Calculated properties

* β-SrSi₂, substitutional Ca on the Sr site, 1 in 10: r2SCAN meta-GGA substitutional energy 0.1 eV
* InGaAl2O6 (P1), neutral O vacancy (next to 2 Ga and 1 In), 30-atom cell: r2SCAN meta-GGA mean outward relaxation of the nearest neighbours around the defect -0.125 angstrom, largest displacement magnitude among host-lattice atoms 0.533 angstrom
* CoNiSi₄ (C2/m): GGA-PBE DOS within ~0.4 eV of E_F 0.185 states/eV per atom
* orthorhombic ZnSiN2 (Pna21), (100) surface, 10.5 Å film: DFT-LDA (remark: doubtful: it includes the strain energy of another functional's geometry) surface energy σ 2.5 J/m2
* InTe (P6₃/mmc), ultrathin sheet, 2 layers: PBEsol+D3 electron affinity 3.9 eV
* HfZrO₄ (I4₁/a): RPBE volume per atom 12 Å³/atom
* LaB₂O₄Cl (P-1): r2SCAN meta-GGA lattice parameter a 4.240 angstrom, cell length b 6.625 angstrom, lattice parameter c 8.179 angstrom, density 3.988 g/cm³, mean nearest-neighbour distance 1.670 angstrom, mean nearest-neighbor distance d_NN(Cl) 2.854 angstrom; vs measured: a = 4.235, b = 6.622, c = 8.193 Å (diffraction, on the paper's own axes)
* WSSe (Cm): r²SCAN+D3(BJ) lattice parameter a 12.89 angstrom, cell length b 3.236 angstrom, lattice parameter c 5.590 angstrom, density 8.459 g/cm³, mean nearest-neighbour distance 2.443 angstrom, lattice parameter β (conventional cell) 96.89 deg
* Zr2InC MAX phase (P63/mmc), neutral C interstitial, 32-atom cell, from the pure elements: GGA-PBEsol formation energy E_f 2.2 eV
* Au₂InGa₂ (P6₃/mmc): r2SCAN meta-GGA lattice parameter a 4.243 angstrom, lattice parameter c 12.97 angstrom; vs measured: a = 4.205, c = 12.967 Å (powder X-ray diffraction)
* RuCoAl₄ (R-3m), (11-20) surface plane, 8.1 Å film: GGA-PBEsol DOS within ~0.2 eV of E_F 0.607 states/eV per atom
* HfZrTiN₃ (Imm2), (010) surface plane, 4.5 Å film: GGA-PBE mean nearest-neighbour distance 2.172 angstrom, z_max − z_min of the slab's atomic positions 2.506 angstrom, min. internuclear distance 2.151 angstrom